Calculated properties

We ran HISS on La4ScSbSe2 (space group P2/m) and found that its volume is 31.3 Å³/atom.

We ran DFT-r2SCAN on Sn6S5 (space group C2/m) and found that its N(E) within ~0.4 eV of EF is 0.265 states/eV per atom.

Experiment gives KAuS2O8 (C2/c) a volume of 13.87 Å³/atom (diffraction). We ran DFT-r2SCAN on KAuS2O8 (space group P-1) and found that its volume is 14.0 Å³/atom.

When beta-NaFeO2-type MgSiN2 (+0.8% uniaxial strain along [001]) is calculated with DFT-r2SCAN, the CBM effective mass is 0.36 m_e.

When SnMoSe4 (space group Cm) (at 8 GPa) is calculated with MVS, the optical reflectance for 589 nm light is 49.47 %, the index of refraction at 589 nm is 3.354, the Im(ñ) at 589 nm is 2.755, the index of refraction at 193 nm is 2.106 and the Im(ñ) at 193 nm is 2.168.

When CoPd4 (space group I4/m) (spins alternating (110) planes) is calculated with DFT-r2SCAN, the N(E) within ~0.4 eV of EF is 1.433 states/eV per atom and the maximum site-projected spin moment is 2.316 Bohr magnetons.

In experiments on TaCo3 (R-3m), the volume is 12.21 Å³/atom (diffraction). We ran PET-OMat-S (machine-learned potential) on TaCo3 (space group R-3m) and found that its volume is 12.0 Å³/atom.

We ran DFT-PBEsol on Ti2Fe (space group I4/mmm) and found that its N(E) within ~0.2 eV of EF is 1.176 states/eV per atom and its Fermi-surface average of vF is 2.497 10⁵ m/s.

When Co5Ni (space group Cmmm) (-0.8% uniaxial strain along [100]) is calculated with DFT-PBEsol, the net spin moment is 1.45 μB per atom.

We ran MACE-MPA-0 (machine-learned potential) on SrTiH4 (space group R-3m) and found that its VRH shear modulus G is 33.04 GPa, its Young's modulus (Voigt–Reuss–Hill average) is 83.27 GPa, its second-order elastic constant C11 is 95.09 GPa, its second-order elastic constant C12 is 34.78 GPa, its second-order elastic constant C13 is 32.79 GPa and its second-order elastic constant C33 is 135.1 GPa.

We ran DFT-r2SCAN on Cs2HgF6 (space group Fm-3m) and found that its volume is 20.8 Å³/atom.

When Mg7Ga (space group P-6m2) is calculated with MACE-MPA-0 (machine-learned potential), the volume is 21.9 Å³/atom.

We ran OFR2 on ordered In2Se0.5S0.5 (space group R-3m) and found that its N(E) within ~0.4 eV of EF is 0.332 states/eV per atom.

We ran rev-vdW-DF2 on ZnSnSSe (space group P6_3mc) (+0.5% biaxial strain in the (0001) plane) and found that its volume is 26.9 Å³/atom.

When Si2CGe (space group Pmc2_1) (-1.5% biaxial strain in the (100) plane, other dimensions held) is calculated with DFT-r2SCAN, the average nearest-neighbor distance ⟨dNN⟩ is 2.017 Å, the minimum distance from C to its nearest neighbors is 1.895 Å and the maximum distance from C to its first-shell neighbors is 1.979 Å.

We ran PET-OMat-S (machine-learned potential) on La4InSnGe4 (space group P4/m) and found that its second-order elastic constant C44 is 40.77 GPa, its ν_VRH is 0.299, its polycrystalline longitudinal sound velocity is 3.705 km s⁻¹, its shear sound speed (polycrystalline) is 1.983 km s⁻¹ and its ΘD (elastic) is 220.9 K.

We ran GFN1-xTB (tight binding) on AlB4P3As2 (space group R3m) and found that its volume is 14.1 Å³/atom.

When CdCoF5 (space group Immm) (spins alternating (110) planes) is calculated with DFT-HSE06, the net spin moment is 0.00 μB per atom.

We ran SevenNet-0 (machine-learned potential) on VFe2C (space group Pna2_1) (-0.75% uniaxial strain along [100]) and found that its elastic strain energy is 0.312 meV atom⁻¹ and its uniaxial stress σ (positive in tension) is -1.307 GPa.

We ran DFT-r2SCAN on Zr2Ta3NbN2 (space group P4mm) (-1.6% biaxial strain in the (001) plane) and found that its unit cell dimension a is 3.268 Å, its c-axis lattice parameter is 11.32 Å, its calculated density is 11.62 g/cc, its average nearest-neighbor distance ⟨dNN⟩ is 2.316 Å, its minimum distance from Nb to its nearest neighbors is 2.800 Å and its maximum distance from Nb to its first-shell neighbors is 2.838 Å.

We ran DFT-PBEsol on BeCN2 (space group I-42d) (+0.75% biaxial strain in the (001) plane) and found that its volume is 9.5 Å³/atom.

When ZrTaRu2 (space group P4/mmm) is calculated with DFT-r2SCAN, the theoretical Eg is 0.00 eV.

When 6H-Ba4Ta2O9 (space group P6_3/m) (-2.4% uniaxial strain along [1-100]) is calculated with DFT-PBEsol, the elastic strain energy is 3.242 meV atom⁻¹ and the uniaxial stress σ (positive in tension) is -2.332 GPa.

We ran AM05 on Fe3CoPtNi7 (space group Pmmm) and found that its net spin moment is 1.27 μB per atom.